The neutral point defect In$_{\mathrm{Te}}$ (site 4 of 6) in a sheet of In$_2$BiSbTe$_6$ (periodic cell with 20 atoms) was studied in r²SCAN+rVV10, where its calculated largest gap near E$_F$ equals 0.315 eV and its calculated electronic gap between occupied and empty levels equals 0.000 eV.
Within r²SCANh, the neutral point defect V$_{\mathrm{H}}$ in CsH (cesium hydride) (space group P$\bar{6}$m2, No. 187) (periodic cell with 36 atoms) is found to have a calculated largest gap near E$_F$ of 2.153 eV, a calculated electronic gap between occupied and empty levels of 1.236 eV, a total magnetic moment per cell of 1 Bohr magnetons and a largest local magnetic moment (spin contribution) of 0.018 Bohr magnetons. When CsH (Fm-3m) is measured, the band gap is 4.4 eV (at zero pressure).
Ga$_4$CaO$_7$ (space group C2/c, No. 15) was studied in DSH, where its calculated largest gap near E$_F$ equals 6.401 eV and its calculated electronic gap between occupied and empty levels equals 6.401 eV.
Within r²SCANh, the point defect Sb$_{\mathrm{Ga}}$ in chalcopyrite copper gallium telluride (1 of 10 replaced) (remark: doubtful: the step to a band edge, which was taken from another method's bands, may not hold here) is found to have a calculated largest gap near E$_F$ of 1.301 eV and a calculated electronic gap between occupied and empty levels of 1.301 eV. Measurements on undoped CuGaTe2 (chalcopyrite, I-42d) find a band gap of 1.23 eV.
The point defect Si$_{\mathrm{P}}$ in cristobalite-type PNO (space group I2$_1$2$_1$2$_1$, No. 24) (1 of 12 replaced) was studied in r²SCAN+D3(BJ), where its calculated largest gap near E$_F$ equals 5.342 eV and its calculated electronic gap between occupied and empty levels equals 0.538 eV.
The neutral point defect V$_{\mathrm{Au}}$ in AuLa$_2$LiO$_2$Se$_2$ (space group P$\bar{4}$m2, No. 115) (periodic cell with 32 atoms) was studied in DFT-HSE06, where its calculated largest gap near E$_F$ equals 2.332 eV and its calculated electronic gap between occupied and empty levels equals 0.000 eV.
The point defect Ni$_{\mathrm{W}}$ in tetragonal tungsten trioxide (space group P4/ncc, No. 130) (with 12.5% nickel) was studied in DFT-HSE06 (remark: doubtful: a hybrid seldom loses a moment, so this one has probably kept a false state from its start), where its calculated largest gap near E$_F$ equals 0.844 eV, its calculated electronic gap between occupied and empty levels equals 0.844 eV, its total magnetic moment per cell equals 0.000 Bohr magnetons and its largest local magnetic moment (spin contribution) equals 0.006 Bohr magnetons. In experiments on undoped WO3 (monoclinic, P21/c), the band gap is 2.8 eV.
The point defect In$_{\mathrm{Ge}}$ in Ni$_2$GeO$_4$ (nickel germanate) (space group I4$_1$/amd, No. 141) (1 of 4 replaced) was studied in r²SCANh, where its calculated largest gap near E$_F$ equals 1.987 eV, its calculated electronic gap between occupied and empty levels equals 0.000 eV, its total magnetic moment per cell equals 15 Bohr magnetons and its largest local magnetic moment (spin contribution) equals 1.692 Bohr magnetons.
Within DFT-HSE06, Pb substituting for Sr in rock-salt SrO (space group Fm-3m) (1 in 16) is found to have a calculated largest gap near E$_F$ of 3.708 eV and a calculated electronic gap between occupied and empty levels of 3.708 eV. Experimentally, undoped SrO (Fm-3m) has a band gap of 5.8 eV.
A neutral Hf-on-Sn antisite in HfSn2SiO8 (space group Immm) (24-atom cell) was studied in DFT-PBEsol, where its calculated largest gap near E$_F$ equals 2.334 eV and its calculated electronic gap between occupied and empty levels equals 2.334 eV.
BeSe (beryllium selenide) (space group P$\bar{3}$m1, No. 164) was studied in r²SCAN+D3(BJ), where its calculated largest gap near E$_F$ equals 3.432 eV and its calculated electronic gap between occupied and empty levels equals 3.432 eV. As measured, BeSe (F-43m) has a band gap of 4.2 eV.
The point defect Ru$_{\mathrm{Zr}}$ in monoclinic zirconia (1 of 8 replaced) was studied in DD-RSH-CAM, where its calculated largest gap near E$_F$ equals 3.814 eV, its calculated electronic gap between occupied and empty levels equals 3.814 eV, its total magnetic moment per cell equals 2 Bohr magnetons and its largest local magnetic moment (spin contribution) equals 1.370 Bohr magnetons. In experiments on undoped ZrO2 (P21/c), the band gap is 5.5 eV.
Within DFT-r2SCAN, K$_2$B$_2$ZrO$_6$ (space group R$\bar{3}$m, No. 166) is found to have a calculated largest gap near E$_F$ of 4.137 eV and a calculated electronic gap between occupied and empty levels of 4.137 eV.
Within DSH, a neutral O vacancy in Cs3SO4F (space group P-43m) (36-atom cell) is found to have a calculated largest gap near E$_F$ of 7.285 eV and a calculated electronic gap between occupied and empty levels of 7.285 eV.
Within WC, the neutral point defect v$_{\mathrm{V}}$ in a sheet of CdVI$_4$ (periodic cell with 36 atoms) is found to have a calculated largest gap near E$_F$ of 0.896 eV and a calculated electronic gap between occupied and empty levels of 0.000 eV.
The neutral point defect V$_{\mathrm{N}}$ (site 2 of 7) in Al$_4$Ga$_2$InN$_7$ (space group R3m, No. 160) (periodic cell with 42 atoms) was studied in DFT-r2SCAN, where its calculated largest gap near E$_F$ equals 1.658 eV and its calculated electronic gap between occupied and empty levels equals 0.000 eV.
Within HSE06+D3(BJ), the point defect P$_{\mathrm{As}}$ (site 1 of 3) in SbAs$_3$Te$_6$ (space group P2$_1$/m, No. 11) (1 of 12 replaced) is found to have a calculated largest gap near E$_F$ of 0.628 eV and a calculated electronic gap between occupied and empty levels of 0.628 eV.
The neutral point defect Zr$_{\mathrm{Sr}}$ in ZrAg$_2$Sr$_2$S$_5$ (space group C2/m, No. 12) (periodic cell with 30 atoms) was studied in DFT-HSE06 (remark: doubtful), where its calculated largest gap near E$_F$ equals 0.896 eV.
A neutral Br vacancy (site 2 of 2) in Tl2PdClBr3 (space group Amm2) (28-atom cell) was studied in DFT-HSE06 (remark: doubtful), where its calculated largest gap near E$_F$ equals 1.637 eV.
Within HISS, α-copper(II) orthovanadate is found to have a calculated largest gap near E$_F$ of 3.795 eV, a calculated electronic gap between occupied and empty levels of 3.795 eV and a largest local magnetic moment (spin contribution) of 0.800 Bohr magnetons. In the lab, it shows a band gap of 2.18 eV (powder, diffuse reflectance).
Within DFT-HSE06, the point defect C$_{\mathrm{S}}$ in α-tin monosulfide (1 of 16 replaced) is found to have a calculated largest gap near E$_F$ of 0.975 eV and a calculated electronic gap between occupied and empty levels of 0.000 eV. In experiments on undoped SnS (orthorhombic, Pnma), the band gap is 1.07 eV (ceramic).
Within DFT-HSE06, the point defect Cl$_{\mathrm{S}}$ (site 5 of 5) in ZnCd$_2$Mg$_2$S$_5$ (space group Imm2, No. 44) (1 of 15 replaced) is found to have a calculated largest gap near E$_F$ of 2.588 eV and a calculated electronic gap between occupied and empty levels of 0.000 eV.
Within HISS+SOC, the point defect Y$_{\mathrm{Sb}}$ (site 1 of 2) in trigonal GST-147 (1 of 12 replaced) is found to have a calculated largest gap near E$_F$ of 0.309 eV and a calculated electronic gap between occupied and empty levels of 0.309 eV. In experiments on GeSb4Te7 (amorphous), the optical gap is 0.5 eV (film, optical transmission).
The point defect Zn$_{\mathrm{Tl}}$ in TlSr$_2$NaCl$_6$ (space group R3, No. 146) (1 of 4 replaced) was studied in DD-r²SCANH (remark: doubtful), where its calculated largest gap near E$_F$ equals 3.603 eV.